In experiments on LiCl (Fm-3m), the volume is 17.00 Å³/atom (diffraction). PBEsol gives rock-salt lithium chloride a mean atomic volume of 16.2 Å3/atom.

LDA predicts that Pd<sub>5</sub>In (space group Pmm2) has a mean atomic volume of 15.1 Å3/atom.

PBEsol gives Sc3InN4 (space group R-3m) a mean atomic volume of 11.5 Å3/atom.

When InN (P63mc) is measured, the volume is 15.39 Å³/atom (diffraction). optB88-vdW predicts that rock-salt indium(III) nitride has a mean atomic volume of 13.3 Å3/atom.

PBE+U gives Gd2Pd3Ge2 (space group Pmma) a mean atomic volume of 20.4 Å3/atom.

In experiments on Na3Sb (P63/mmc), the volume is 29.48 Å³/atom (diffraction). MACE-MPA-0 (machine-learned potential) gives hexagonal sodium antimonide (space group P6<sub>3</sub>/mmc) a mean atomic volume of 29.3 Å3/atom.

PBEsol gives MgLaYO4 (space group I4mm) (at 2 GPa) a mean atomic volume of 12.4 Å3/atom.

When ZnGeN2 (Pna21) is measured, the volume is 11.40 Å³/atom (diffraction). MACE-MPA-0 (machine-learned potential) gives zinc germanium nitride (space group P2<sub>1</sub>/c) a mean atomic volume of 12.4 Å3/atom.

r2SCAN gives SnSi5C6 (space group P3m1) (+1.5% biaxial strain in the (10-10) plane) a mean atomic volume of 11.5 Å3/atom.

Measurements on BN (F-43m) at ambient pressure find a volume of 5.91 Å³/atom (diffraction). optB88-vdW gives cubic boron nitride (at 3 GPa) a mean atomic volume of 6.0 Å3/atom.

PBE+D3(BJ) gives ZrWMo2S8 (space group Pmm2) (-2% uniaxial strain along [100]) a mean atomic volume of 17.9 Å3/atom.

revPBE+U predicts that Mg3ZnO4 (space group P4/mmm) has a mean atomic volume of 9.7 Å3/atom.

When GeTe (Fm-3m) is measured, the volume is 26.81 Å³/atom (diffraction). SCAN predicts that beta-germanium monotelluride has a mean atomic volume of 25.9 Å3/atom.

When Ti (P63/mmc) is measured, the volume is 17.66 Å³/atom (diffraction). LDA predicts that titanium (space group P6/mmm) has a mean atomic volume of 15.9 Å3/atom.

CHGNet 0.3.0 (machine-learned potential) predicts that PtIrGeSi (space group Pmn2<sub>1</sub>) (-2% uniaxial strain parallel to [010]) has a mean atomic volume of 15.7 Å3/atom.

r2SCAN gives shandite-type Rh<sub>3</sub>Pb<sub>2</sub>Se<sub>2</sub> a mean atomic volume of 20.1 Å3/atom.